TiSiO4 (No. 65), -1.5% biaxial strain in the (010) plane / PBE+U / calculated lowest direct band-gap energy E_dir 1.455 eV
Ga3AlN4 (No. 8) / HSE06@PBE / calculated lowest direct band-gap energy E_dir 3.480 eV [experimental value: Ga3AlN4 (alloy, P63mc): band gap = 3.95 eV (film, 106 nm, 300 K, spectroscopic ellipsometry)]
Al3InN4 (Pm-3m) / PBE0@PBE / calculated lowest direct band-gap energy E_dir 5.420 eV
PtSSe, isolated sheet, on the lattice of SnSSe / PBEsol / calculated lowest direct band-gap energy E_dir 1.389 eV
19H-SiC / LDA / calculated lowest direct band-gap energy E_dir 3.129 eV [experimental value: SiC (3C, F-43m): smallest direct gap = 5.8 eV (X5v-X1c critical point transition, assigned with band calculation, reflectivity)]
Cs6OCl4 (No. 167), -1% biaxial strain in the (0001) plane / HSE06 / calculated lowest direct band-gap energy E_dir 3.124 eV
AlN / GW (G₀W₀@PBE) / calculated lowest direct band-gap energy E_dir 5.619 eV [experimental value: band gap = 6.2 eV (2H, direct)]
tetragonal PbTiO3, -3.6% biaxial strain in the (110) plane / GW (G₀W₀@PBE) / calculated lowest direct band-gap energy E_dir 4.108 eV
Ba2ScTaO6 (No. 123), -3.6% biaxial strain in the (001) plane / LDA / calculated lowest direct band-gap energy E_dir 1.171 eV [experimental value: unstrained Ba2ScTaO6 (Fm-3m): band gap = 4.66 eV (powder, diffuse reflectance)]
BiSb3Se2Te4, isolated sheet, +0.5% biaxial strain in its plane / HSE06@PBE / calculated lowest direct band-gap energy E_dir 1.327 eV
GeBi2Se2Te2, isolated sheet / HSE06@PBE / calculated lowest direct band-gap energy E_dir 1.161 eV
LaScAl2O6 (I-42m) / SCAN / calculated lowest direct band-gap energy E_dir 3.542 eV
HgCd5Se5Te (Cm) / HSE06@PBE / calculated lowest direct band-gap energy E_dir 0.943 eV
MgZnO2 (No. 156) / WC / calculated lowest direct band-gap energy E_dir 1.245 eV [experimental value: MgZnO2 (alloy, P63mc): band gap = 4.5 eV (film)]
GeSi2O6 (No. 5) / r²SCAN+D3(BJ) / calculated lowest direct band-gap energy E_dir 5.478 eV
Al2PAs (No. 8), on the lattice of Ga2PAs / r2SCAN / calculated lowest direct band-gap energy E_dir 2.107 eV
Zn2SnGeO6 (No. 146), +1.5% uniaxial strain along [0001] / PBEsol+D3(BJ) / calculated lowest direct band-gap energy E_dir 1.321 eV
LaAlO3 (No. 156) / HSE06 / calculated lowest direct band-gap energy E_dir 4.174 eV [experimental value: LaAlO3 (R-3c): band gap = 5.6 eV (single crystal, optical measurement)]
SnCdO2, isolated sheet / PBE / calculated lowest direct band-gap energy E_dir 2.456 eV
Hf2ZrS2Se4, isolated sheet, +1.5% uniaxial strain in its plane, at right angles to a shortest lattice vector / HSE06@PBE / calculated lowest direct band-gap energy E_dir 2.417 eV
α-NaVO3, +2% biaxial strain in the (001) plane / r²SCANh / calculated lowest direct band-gap energy E_dir 4.416 eV [experimental value: unstrained NaVO3 (C2/c): band gap = 3.1 eV (powder, 295 K, diffuse reflectance)]
ZrSiO4 (I41/amd), +0.75% uniaxial strain along [001] / WC / calculated lowest direct band-gap energy E_dir 4.818 eV
Mo3SSe4Te (No. 8) / r²SCAN+rVV10 / calculated lowest direct band-gap energy E_dir 1.323 eV
cubic BaTiO3 (Pm-3m) / GW (G₀W₀@PBE) / calculated lowest direct band-gap energy E_dir 3.090 eV [experimental value: band gap = 3.41 eV (thermal gap from high-temperature equilibrium conductivity (above 600 C), conductivity minimum vs PO2)]
Cd2MgSe3 (No. 156), +4.5% uniaxial strain along [1-100] / r²SCAN0 / calculated lowest direct band-gap energy E_dir 2.836 eV
rock-salt CaSe / GW (G₀W₀@PBE) / calculated lowest direct band-gap energy E_dir 4.404 eV [experimental value: smallest direct gap = 4.9 eV (NaCl structure, 2 K, at X)]
W2Mo2SeTe7 (No. 156) / PBE / calculated lowest direct band-gap energy E_dir 0.776 eV
sodalite-type MgO, -1% biaxial strain in the (001) plane / PBE0 / calculated lowest direct band-gap energy E_dir 5.137 eV [experimental value: unstrained MgO (Fm-3m): band gap = 7.7 eV (direct, optical)]
rutile TiO2, +3% biaxial strain in the (001) plane / SCAN / calculated lowest direct band-gap energy E_dir 2.280 eV [experimental value: unstrained TiO2 (rutile, P42/mnm): smallest direct gap = 3.2 eV]
Li2TaNbO6 (No. 146), -0.75% biaxial strain in the (11-20) plane / HSE06@PBE / calculated lowest direct band-gap energy E_dir 5.515 eV
monoclinic GaAlO3, +5.4% shear strain between [001] and [010] / HSE06@PBE / calculated lowest direct band-gap energy E_dir 5.139 eV [experimental value: GaAlO3 (alloy, R-3c): band gap = 6.45 eV (film, XPS energy-loss onset)]
SiGe (No. 8) / SCAN / calculated lowest direct band-gap energy E_dir 1.224 eV